First-principles data

cubic CuGeBi in F$\bar{4}$3m, #216; M06-SX; calculated band-gap energy: 0.0 eV
tetragonal GaPtV$_2$ in P4/mmm, #123; DFT (r2SCAN); volume per atom: 14 A^3/atom
Rb2NaGaI4 in P2/m; PET-MAD-S 1.6 (machine-learned potential); volume per atom: 42 A^3/atom
In2Al3As5 in I-4m2, at 1 GPa; hybrid DFT (HSE06); a: 4.114 Å; c lattice constant: 29.11 Å; volumetric mass density: 4.619 g/cc; average distance from each atom to its closest neighbor: 2.492 Å
Y3IrZn2 in P4/mmm; MACE-MPA-0 (machine-learned potential); c$_{44}$: 42.62 GPa; Poisson's ratio from the Hill-averaged bulk and shear moduli: 0.293; speed of sound (longitudinal, polycrystalline): 4.052 km/s; isotropic aggregate V$_S$: 2.192 km/s; θ$_D$^el: 260.3 K
half-Heusler SnPdZr, under biaxial strain of +2% in the (111) plane; GW (G0W0@PBEsol); calculated direct band gap: 1.404 eV
L12 Rh$_3$V, under uniaxial strain of -0.75% in the [111] direction; rev-vdW-DF2; volume per atom: 13 A^3/atom [experiment: unstrained Rh3V (Pm-3m): volume = 13.55 Å³/atom (diffraction)]
cubic BiAuCaSr in F$\bar{4}$3m, #216; DFT-PBEsol (remark: doubtful: the gap is so narrow that the bands may be inverted); hole conductivity effective mass (directional harmonic mean): 0.136 mₑ
rhombohedral PbCaLi$_2$Br$_6$ in R3, #146; DFT (r2SCAN); static dielectric constant: 12
MgGaAlSeSTe2 in P1, +1.5% biaxial strain in the (010) plane; DFT-PBEsol; lowest zone-centre optic mode frequency (negative when imaginary): 62.75 1/cm; average ε$_∞$: 7.059; static refractive index n(0) averaged over directions: 2.657
orthorhombic Zn$_2$CdSeTe$_2$ in Imm2, #44; DD-RSH-CAM; calculated band-gap energy: 2.2 eV
MnP-type vanadium monosulfide, under biaxial strain of -1% in the (001) plane; hybrid DFT (HSE06); N(E) within ~0.2 eV of E$_F$: 0.420 states/eV per atom; strain energy per atom: 2.538 meV/atom; mean biaxial stress (tension positive): -2.976 GPa
trigonal TaGeAs in P3$_2$12, #153; DFT (LDA); volume per atom: 16 A^3/atom
RaSrSeTe in R3m; SCAN; volume per atom: 39 A^3/atom
cubic NbSnK$_2$O$_6$ in Fm$\bar{3}$m, #225; SCAN; formation enthalpy: -2.2 eV/atom
orthorhombic Sn$_2$OFBr in Cmme, #67, under +1.8% shear between [010] and [001]; DFT (r2SCAN); lowest zone-centre optic mode frequency (negative when imaginary): 47.09 1/cm; average ε$_∞$: 5.512; static refractive index n(0) averaged over directions: 2.348
monoclinic SnHfS$_2$Se$_2$ in C2/m, #12; r²SCAN+rVV10; lowest zone-centre optic mode frequency (negative when imaginary): 40.42 1/cm
rhombohedral AuBa$_2$O$_2$Cl in R$\bar{3}$m, #166; DSH+SOC; calculated band-gap energy: 5.0 eV
GaSnSb in P-3m1; OFR2; N(E) within ~0.2 eV of E$_F$: 0.025 states/eV per atom
chalcopyrite CuBSe$_2$, under uniaxial strain of -4.5% in the [001] direction; hybrid DFT (HSE06); calculated band-gap energy: 2.1 eV
rhombohedral Mo$_3$C$_2$ in R$\bar{3}$c, #167; DFT-PBEsol; volume per atom: 11 A^3/atom
orthorhombic aluminum tantalate in Cmmm, #65; revTPSS; calculated direct band gap: 1.881 eV
rhombohedral La$_2$AsTe in R$\bar{3}$m, #166; MS-B86bl; formation enthalpy: -1.7 eV/atom
D022 vanadium trialuminide; MACE-MPA-0 (machine-learned potential); volume per atom: 14 A^3/atom